With r2SCAN+U, we obtain for Ca2AlVO5 [Cm] a max. atomic moment of 1.45 μB, a saturation magnetic polarisation Js of 0.00 T and an energy of the lowest non-ferromagnetic order relative to the ferromagnetic state of -10 meV per magnetic atom. As measured, BiBO3 (P21/c) has a volume of 13.07 Å³/atom (diffraction). With HSE06+D3, we obtain for bismuth orthoborate (BiBO3) [P6_322, #182] an atomic volume of 13 Å3/atom. Experimentally, MgS (Fm-3m) has a cohesive energy of 739 kJ/mol (heats of formation). Experimentally, MgS (NaCl type, Fm-3m) has a density of 2.66 g/cm³. With DFT (PBE), we obtain for zinc-blende magnesium monosulfide a ρ of 2.02 g/cm3, a decomposition energy (negative if stable) of 14 meV per atom and a cohesive energy per atom of 3.71 eV per atom. With DFT (r2SCAN), we obtain for Mg1 Ni3 O6 [R3, #146] a ρ of 5.41 g/cm3 and a cohesive energy per atom of 4.69 eV per atom. Calculations on Au3 Cl4 Ga1 S1 [Cmcm, #63] (treated as non-magnetic) with DFT (PBE) yield a ρ of 4.19 g/cm3 and a cohesive energy per atom of 2.87 eV per atom. Calculations on Ca3 Ge2 O4 Te3 [R3m, #160] with DD-r2SCANH with spin-orbit coupling yield a lowest direct band-to-band transition energy minus band gap in DD-r2SCANH of 0.02 eV. With r2SCAN+U, we obtain for NiTeO3·H2O [Ama2, #40] a ρ of 4.39 g/cm3 and a decomposition energy (negative if stable) of 14 meV per atom. With DFT (r2SCAN), we obtain for ordered Na0.5Li1.5ZnO2 [C2, #5] a magnetic moment of 0.0 Bohr magnetons per atom. Calculations on Cu1 Li3 S2 [Ibam, #72] with DFT (PBE) yield a ρ of 2.53 g/cm3, a decomposition energy (negative if stable) of -4 meV per atom and a cohesive energy per atom of 3.47 eV per atom. Calculations on Co1 H6 Sc1 [R-3m, #166] with DFT (r2SCAN) yield a magnetic moment of 0.0 Bohr magnetons per atom. Calculations on Br5 Te8 Y7 [Cm, #8] with hybrid DFT (HSE06) yield a computed Eg (direct) of 1.54 eV. With r2SCAN+U+rVV10, we obtain for Cl6 Mn1 Rb2 Ti1 [Pmma, #51] a max. atomic moment of 4.45 μB, a saturation magnetic polarisation Js of 0.00 T and an energy of the lowest non-ferromagnetic order relative to the ferromagnetic state of -84 meV per magnetic atom. Calculations on BaPdCl6 [R-3m] with r2SCAN+rVV10 yield an atomic volume of 25 Å3/atom. With DFT (r2SCAN), we obtain for Mn2 Ti1 [P6_3/mmc, #194] (treated as non-magnetic) a ρ of 7.06 g/cm3, a cohesive energy per atom of 3.70 eV per atom and a total DOS at the Fermi energy of 1.20 per eV per atom. Calculations on Co1 O4 Ru1 [I4_1md, #109] with r2SCAN+U yield a ρ of 6.46 g/cm3, a decomposition energy (negative if stable) of 35 meV per atom and a total DOS at the Fermi energy of 0.41 per eV per atom. With DFT (r2SCAN), we obtain for Co1 Cu1 F6 [R-3, #148] a bulk elastic modulus of 61 GPa. With optB86b-vdW, we obtain for calcite calcium carbonate [R-3c, #167] a magnetic moment of 0.0 Bohr magnetons per atom. With r2SCAN+rVV10, we obtain for NaHPO3F [Cc] an atomic volume of 13 Å3/atom. With DFT (r2SCAN), we obtain for Ba1 La1 Nb1 O6 V1 [C2/m, #12] an energy of the lowest non-ferromagnetic order relative to the ferromagnetic state of -91 meV per magnetic atom. With DFT (r2SCAN), we obtain for Co2 Hf3 Ir1 Sn3 [P-62m, #189] a bulk elastic modulus of 153 GPa. Calculations on silver(I) cyanate (AgOCN) [P2_1/m, #11] with hybrid DFT (HSE06) yield a computed energy gap of 4.4 eV. Calculations on PuNiGa [P-62m] with DFT (r2SCAN) yield a ΔHf of -0.5 eV per atom. With r2SCAN+rVV10, we obtain for I6 Pt1 Tl2 [P4/mnc, #128] a ρ of 7.02 g/cm3 and a cohesive energy per atom of 2.62 eV per atom. With DFT (r2SCAN), we obtain for Fe1 Rh2 Sc1 [Fm-3m, #225] an atomic volume of 15 Å3/atom.